First-principles data

When ordered Sb2AsTe1.5S0.5 in Cm is calculated with rev-vdW-DF2, the atomic volume is 28.8 A^3/atom.
When K2TiCl6 (Fm-3m) is measured, the volume is 26.08 Å³/atom (diffraction). When vacancy-ordered double perovskite K2TiCl6 in Fm-3m is calculated with r²SCAN+rVV10, the atomic volume is 25.2 A^3/atom.
When ordered In4GeSb2Se0.5S0.5 in Amm2 is calculated with r²SCAN+D3(BJ)-ATM, the atomic volume is 31.6 A^3/atom.
When NiPtCu6 in P4/mmm is calculated with EAM (force field), the atomic volume is 11.6 A^3/atom.
When ThIr2Ge2 in P4/nmm is calculated with DFT (PBEsol), the atomic volume is 18.0 A^3/atom.
When Ca2Rh in Fm-3m is calculated with CHGNet 0.3.0 (machine-learned potential), the atomic volume is 28.4 A^3/atom.
When Ba2GeO4 in Ama2 is calculated with HSE06 hybrid DFT, the atomic volume is 17.9 A^3/atom.
When Pt2Cu3 in P4_2/m is calculated with DFT (PBEsol), the atomic volume is 12.9 A^3/atom.
When KNa2AsO4 in I-42m is calculated with DFT (PBEsol), the atomic volume is 15.0 A^3/atom.
When ordered Mg0.75Cd0.25Se0.25Te0.75 in Amm2 is calculated with DFT (PBEsol), the atomic volume is 31.8 A^3/atom.
When InGa3Al2N3AsP2 in P1 is calculated with DFT (PBEsol), the atomic volume is 16.3 A^3/atom.
We ran r2SCAN meta-GGA on SrCa2Zn2Si2 in R-3m and found that its atomic volume is 26.3 A^3/atom.